Calculated properties

Ag8 Ga7 Mn1 O8 S7 Se1 [P1, triclinic] by HSE06 -> calculated least direct gap 0.90 eV
N2 Sc1 Y1 [Pna2_1, orthorhombic] by HSE06 -> calculated least direct gap 1.90 eV, calculated band gap with spin-orbit coupling 1.74 eV
ordered CuIn0.5Ga0.5Te2 [I-42m, tetragonal] by HSEsol -> calculated least direct gap 0.85 eV, calculated band gap with spin-orbit coupling 0.58 eV, density 6.10 g/cm³, energy above competing phases 4 meV/atom [observed: CuIn0.5Ga0.5Te2 (alloy, I-42d): band gap = 1.27 eV (film, optical absorption)]
C3H10PO3N [P2_1, monoclinic] by HSE06 -> calculated least direct gap 7.47 eV
Al3 As5 Cd1 Pb1 [R3m, rhombohedral] by r2SCAN -> calculated least direct gap 0.05 eV
Bi1 H2 Li1 O4 [P2_1/c, monoclinic] by HSE06 -> calculated least direct gap 2.38 eV
Ge1 Sc2 Te4 [R-3m, rhombohedral] by r2SCAN+rVV10 -> calculated least direct gap 1.16 eV
Co1 S1 [F-43m, cubic] by HSE06 -> calculated least direct gap 2.79 eV
KTaMo2Se6 [P-62m] by HSE06 -> calculated least direct gap 1.35 eV, calculated band gap with spin-orbit coupling 1.20 eV
Na1 Ni1 O4 V1 [Imma, orthorhombic] by HSE06 -> calculated least direct gap 4.43 eV
Ba4 O19 Sb6 [I4_1/amd, tetragonal] by HSE06 -> calculated least direct gap 2.08 eV
O3 Pb1 Th1 [P4/nmm, tetragonal] by HSE06 -> calculated least direct gap 3.43 eV, calculated band gap with spin-orbit coupling 3.09 eV, density 9.17 g/cm³, energy above competing phases 22 meV/atom